First-principles data

formula; space group; case; theory; remark; highest optical phonon frequency at Γ [cm-1]; lab value
cubic sodium iodide; Fm-3m; -; DFT (LDA); without LO-TO splitting; 131; NaI (Fm-3m): highest zone-centre phonon 115 cm⁻¹ (film, far-infrared transmission)
PtSe; -; sheet, on the lattice of PtTe; DFT-r2SCAN; without LO-TO splitting; 196; -
LiCo2AlO4; C2/m; -; rigid-ion Morse (force field); without LO-TO splitting; 756; -
Ca2CdCuS4; P4/mmm; -; DFT (LDA); without LO-TO splitting; 347; -
rhombohedral zinc germanium nitride; R3m; at 5 GPa; PET-MAD-S 1.6 (machine-learned potential); without LO-TO splitting; 824; ZnGeN2 (Pna21) at ambient pressure: highest zone-centre phonon 785.9 cm⁻¹ (single crystal, polarized micro-Raman)
tetragonal lutetium tantalate; P-4m2; -; DFT-PBEsol; without LO-TO splitting; 672; -
monoclinic ordered Sn0.125Si0.875C; Pm; +6.75% shear strain between [010] and [001]; DFT-PBE; without LO-TO splitting; 896; -
tetragonal ScCd2; I41/amd; -; PET-OMat-S (machine-learned potential); without LO-TO splitting; 197; -
cubic Laves phase YIr2; -; -0.5% biaxial strain in the (001) plane; DFT-PBEsol; without LO-TO splitting; 228; -
iron(II) bromide; -; sheet; DFT-PBE; without LO-TO splitting; 237; -
cubic rubidium hafnium chloride; Fm-3m; on the lattice of Cs2HfCl6; DFT-PBE; without LO-TO splitting; 315; -
tetradymite-type Sb2SeTe2; -; +1.5% biaxial strain in the (0001) plane; PET-OMat-S+D3(BJ) (machine-learned potential); without LO-TO splitting; 182; unstrained Sb2SeTe2 (rhombohedral tetradymite-type, R-3m): highest zone-centre phonon 168 cm⁻¹ (300 K, polarised micro-Raman)
TaN; P63/mmc; on the lattice of HfN; PET-OMAD-S (machine-learned potential); without LO-TO splitting; 614; -
Al4AsPSb2; Pm; at 3 GPa; DFT-PBE; without LO-TO splitting; 417; -
silicon-II; -; +2% biaxial strain in the (001) plane; LAK; without LO-TO splitting; 303; unstrained Si (diamond cubic, Fd-3m): highest zone-centre phonon 520.4 cm⁻¹ (Raman spectroscopy)
In2GaAlO6; P-6m2; at 3 GPa; SevenNet-l3i5 (machine-learned potential); without LO-TO splitting; 691; -
orthorhombic In2AlP2As; Imm2; -3% uniaxial strain along [010]; DFT-PBEsol; without LO-TO splitting; 430; -
monoclinic MnFeNi2; C2/m; -; MEAM (force field); "not the ground state; without LO-TO splitting"; 261; -
monoclinic Li4H3O3I; P21/m; -; MACE-MPA-0 (machine-learned potential); without LO-TO splitting; 3620; -
Sn3Se2Te; P-3m1; -1.5% biaxial strain in the (0001) plane; SevenNet-0 (machine-learned potential); without LO-TO splitting; 162; -
orthorhombic silicon disulfide; -; -; r²SCAN+rVV10; without LO-TO splitting; 623; highest zone-centre phonon 630 cm⁻¹ (bulk chain structure of edge-sharing tetrahedra, Raman)
hexagonal KGaGeO4; P63; -; DFT-PBEsol; without LO-TO splitting; 940; -
Sr2BiTaO6; Pmm2; -; revPBE; without LO-TO splitting; 758; -
Co3Ni3PdZn; P4mm; -; MACE-MPA-0 (machine-learned potential); without LO-TO splitting; 241; -
GaAlO3; R-3; -1.6% biaxial strain in the (0001) plane; DFT-PBE; without LO-TO splitting; 707; -
W4GaSe8; F-43m; -; PET-MAD-S 1.6 (machine-learned potential); without LO-TO splitting; 305; -
ScGa3C3; P-6m2; on the lattice of ScIn3C3; PET-OMat-S (machine-learned potential); without LO-TO splitting; 487; -
cadmium iodide; -; sheet; DFT-r2SCAN; without LO-TO splitting; 147; -
rhombohedral CoZnOTe; R3m; -; SevenNet-l3i5 (machine-learned potential); without LO-TO splitting; 333; -
Mg2ZnO3; P-3m1; -2% uniaxial strain along [0001]; DFT-PBEsol; without LO-TO splitting; 621; -
BaCaCr2O6; P4/mmm; -; MACE-MPA-0 (machine-learned potential); "not the ground state; without LO-TO splitting"; 444; -
rhombohedral antimony; -; +2% biaxial strain in the (0001) plane; DFT-PBE; without LO-TO splitting; 138; unstrained Sb (R-3m): highest zone-centre phonon 155.8 cm⁻¹ (single crystal, 7 K, femtosecond pump-probe reflectivity)